Simulation summary

- skutterudite IrP3: PET-OMat-S (machine-learned potential) G_Hill 108.8 GPa, Young's modulus E in the Hill approximation 269.2 GPa, c11 329.7 GPa, c12 91.12 GPa, c44 102.3 GPa, VRH Poisson's ratio 0.237
- Hf3Mo3C4Si2 (P-3m1): GGA-PBE volume 13.2 Å3/atom
- LuTaP2Cl2 (R-3m, no. 166): PET-OMat-S (machine-learned potential) wavenumber of the lowest-lying optical phonon at the Brillouin zone centre (negative if imaginary) -93.00 cm-1
- PbHgZnTe3 (P3m1, no. 156): GGA-PBE ρ 6.305 g/cm3, nearest-neighbor distance averaged over all atoms 2.832 Å, lattice constant a 4.571 Å, c-axis lattice parameter 12.46 Å, Pb-site bond length averaged over the 4 nearest neighbours 3.164 Å
- ZrPtP2Cl2 (Pm, no. 6), -0.5% uniaxial strain along [100]: PBE+D3(BJ) strain energy 0.125 meV per atom, uniaxial stress (+ tensile, − compressive) -0.387 GPa
- TaSiC2 (P3m1, no. 156), +2.25% uniaxial strain along [0001]: GGA-PBE lattice constant a 3.202 Å, c-axis lattice parameter 17.03 Å, ρ 7.676 g/cm3, nearest-neighbor distance averaged over all atoms 1.979 Å, min. Si–1NN distance 1.924 Å, distance from Si to its farthest first-shell neighbor 2.009 Å
- Ta3C2Si (P63/mmc, no. 194), -1% biaxial strain in the (0001) plane: GGA-PBEsol mean density of states in a window of roughly ±0.4 eV centred on E_F 0.418 states/eV per atom, strain energy 2.028 meV per atom, direction-averaged in-plane stress σ_ip (positive for tension) -2.896 GPa
- GdCuPt6O8 (Pm-3, no. 200): PBE+U net magnetization 0.44 Bohr magnetons per atom
- simple cubic Sb: r2SCAN+rVV10 volume 29.1 Å3/atom; vs experiment: volume = 31.55 Å³/atom (diffraction)
- ordered Cd0.5Hg0.5Te (R3m, no. 160): Stillinger-Weber (force field) c44 15.42 GPa, VRH Poisson's ratio 0.323, speed of sound (longitudinal, polycrystalline) 3.059 km s⁻¹, transverse sound velocity v_t of the polycrystalline aggregate 1.565 km s⁻¹, elastic Debye temperature θ_D 161.4 K
- TaMoAs2Cl2 (Cm), +2.4% uniaxial strain along [001], other dimensions held: DFT-LDA mean density of states in a window of roughly ±0.2 eV centred on E_F 0.490 states/eV per atom
- GaTe, two-dimensional crystal: MS2 enthalpy of formation -0.34 eV atom⁻¹
- GeBi3SbTe7 (P3m1, no. 156): rVV10 enthalpy of formation -0.18 eV atom⁻¹
- cuprite (Cu2O): LAK calculated lowest direct band-gap energy E_dir 0.978 eV; vs experiment: band gap = 2.1 eV (direct)
- CuInSe2, sheet, on the lattice of CuInTe2: HSEsol calculated lowest direct band-gap energy E_dir 1.734 eV
- ordered Hf1.5Zr0.5N (Amm2, no. 38): GGA-PBE mean density of states in a window of roughly ±0.2 eV centred on E_F 0.429 states/eV per atom